Computed values

DFT-PBEsol predicts that CuMgSSe [R3m] has a density of electronic states g(E) within roughly 0.2 eV on either side of the Fermi level of 0.604 states/eV per atom.

DFT-r2SCAN predicts that Zr3O [R-3c] (+2.25% uniaxial strain along [11-20], other dimensions held) has a density of electronic states g(E) within roughly 0.2 eV on either side of the Fermi level of 0.397 states/eV per atom, an energy relative to the unstrained structure of 5.944 meV per atom and a σ (uniaxial, tension positive) of 4.596 GPa.

DFT-PBEsol predicts that Bi3RbCs [Fmmm] (constrained to the CsKBi3 lattice) has a density of electronic states g(E) within roughly 0.2 eV on either side of the Fermi level of 0.260 states/eV per atom.

DFT-HSE06 gives AlAu2Zr [P6_3/mmc] (-2.4% (0001) biaxial strain) a density of electronic states g(E) within roughly 0.2 eV on either side of the Fermi level of 0.429 states/eV per atom.

DFT (LDA) gives CaCu2AsSb [P3m1] a density of electronic states g(E) within roughly 0.2 eV on either side of the Fermi level of 0.439 states/eV per atom.

LAK gives A15 V3Si [Pm-3n] (+1.5% uniaxial strain along [111]) a density of electronic states g(E) within roughly 0.2 eV on either side of the Fermi level of 1.339 states/eV per atom.

TASK predicts that anti-CdI2-type tantalum hemicarbide (+3% (11-20) biaxial strain) has a density of electronic states g(E) within roughly 0.2 eV on either side of the Fermi level of 0.199 states/eV per atom.

DFT (LDA) predicts that Sn3GaIn2Ag2 [C222] (+2% (100) biaxial strain) (remark: doubtful) has a density of electronic states g(E) within roughly 0.2 eV on either side of the Fermi level of 0.340 states/eV per atom.

PBEsol+SOC gives HgNi2Co [P4/mmm] a density of electronic states g(E) within roughly 0.2 eV on either side of the Fermi level of 1.079 states/eV per atom, a largest local spin magnetic moment μ_spin of 1.772 μ_B and a maximum magnitude of the site-projected orbital moment of 0.086 μ_B.

DFT-r2SCAN predicts that uranium digermanide [Cmmm] has a density of electronic states g(E) within roughly 0.2 eV on either side of the Fermi level of 0.843 states/eV per atom, a degree of spin polarisation around EF of 34.17 % and a largest local spin magnetic moment μ_spin of 2.018 μ_B. Experimentally, UGe2 (Cmmm) has an ordered moment of 1.4 μB (orthorhombic, for U, quoted from earlier experiment).

DFT-PBEsol gives Heusler NbCo2Al [Fm-3m] (at 8 GPa) a density of electronic states g(E) within roughly 0.2 eV on either side of the Fermi level of 0.433 states/eV per atom, a mean magnitude of the group velocity on the Fermi surface of 2.815 10⁵ m/s and a largest local spin magnetic moment μ_spin of 0.967 μ_B. Measurements on NbCo2Al (Fm-3m) at ambient pressure find an ordered moment of 0.67 μB (for Co).

DFT-r2SCAN predicts that Ni2RhMo7 [P3m1] has a density of electronic states g(E) within roughly 0.2 eV on either side of the Fermi level of 0.969 states/eV per atom.